Al2AsSb (Cm)
functional: HSE06@PBE
calculated bandgap energy: 1.00 eV

La2Ni2I(11-20) surface (#187), 4.1 Å thin film
functional: r²SCAN
calculated bandgap energy: 0.00 eV

GeH (P-3m1)
functional: PBE0@PBE
calculated bandgap energy: 2.33 eV

Rb2Au2IBr5 (#1)
functional: PBEsol
remark: doubtful
calculated bandgap energy: 0.33 eV

zinc-blende AlAs (F-43m)
functional: HSE06@PBE
calculated bandgap energy: 2.15 eV
measured: band gap = 2.16 eV (approximate)

zinc-blende GaP (F-43m), (110) surface, 9.7 Å film
functional: HSE06@PBE
calculated bandgap energy: 1.68 eV
measured: bulk GaP (zincblende, F-43m): band gap = 2.3 eV (300 K)

MoGeSi(010) surface (#43), 11.0 Å thin film
functional: PBEsol
calculated bandgap energy: 0.00 eV

Zn3SSeTe(11-20) surface (#156), 8.1 Å thin film
functional: PBEsol
calculated bandgap energy: 1.87 eV

CuSe (copper monoselenide) (#129)
functional: revPBE+D3(BJ)
calculated bandgap energy: 0.00 eV

IrCo(10-10) surface (#194), 9.2 Å thin film
functional: PBE
remark: not the ground state
calculated bandgap energy: 0.00 eV

Zn2SnGeO6 (#146)
functional: HSE06@PBE
calculated bandgap energy: 2.94 eV

NaBiS2 (sodium bismuth sulfide) (#166)
functional: revPBE+D3(BJ)
calculated bandgap energy: 1.52 eV
measured: NaBiS2 (alloy, Fm-3m): band gap = 1.4 eV (nanostructure, optical absorption)

Pb3CdTe4 (#12)
functional: HSE06@PBE
calculated bandgap energy: 0.57 eV

Pb2TiSnO6 (Fm-3m)
functional: MS2
calculated bandgap energy: 2.70 eV

TiVSi4 (P2/c), (001) surface, 6.1 Å film
functional: revPBE
calculated bandgap energy: 0.00 eV

LiAlO2 (lithium aluminum oxide) (#92)
functional: HSE06@PBE
calculated bandgap energy: 6.26 eV

TiGeSi(001) surface (#15), 10.8 Å thin film
functional: PW91
calculated bandgap energy: 0.00 eV

SrTiNi2Sb2(11-20) surface (#160), 6.5 Å thin film
functional: PBE
remark: doubtful: the gap is so narrow that the bands may be crossed or inverted
calculated bandgap energy: 0.09 eV

In2GaAs3 (#1)
functional: PBE
calculated bandgap energy: 0.00 eV

WSTe (#160), atomically thin sheet, thickness 1 layer
functional: LDA
calculated bandgap energy: 1.21 eV

Ir4AlGa3 (#229)
functional: r²SCAN+rVV10
calculated bandgap energy: 0.00 eV

SnPtS2Se2 (#6)
functional: rev-vdW-DF2
calculated bandgap energy: 0.38 eV

MoReS3Se (#6), atomically thin sheet, thickness 1 layer
functional: rev-vdW-DF2
calculated bandgap energy: 0.00 eV

TaNbO5 (Cm), (010) surface, 9.6 Å film
functional: PBEsol
calculated bandgap energy: 2.12 eV

Mg2Cd3O5 (#8)
functional: PBEsol
calculated bandgap energy: 0.61 eV

In3GaO6 (R3)
functional: HSE06@PBE
calculated bandgap energy: 2.93 eV

ScSbSeTe2 (#160)
functional: vdW-DF-C09
calculated bandgap energy: 0.16 eV

CdAs, (010)-cut slab, thickness ~8 Å, Bi replacing the outermost As atoms
functional: r²SCAN
calculated bandgap energy: 0.51 eV

ScInSi2O7 (#5)
functional: HSE06
calculated bandgap energy: 5.25 eV

NaLiTa2O6 (#146)
functional: HSE06@PBE
calculated bandgap energy: 5.17 eV

TaAs (tantalum arsenide) (#109), (100) surface, 5.1 Å thin film
functional: HSEsol
remark: doubtful: the step to a band edge, which was taken from another method's bands, may not hold here
calculated bandgap energy: 0.00 eV

PdTeS (#29)
functional: PBE
calculated bandgap energy: 0.00 eV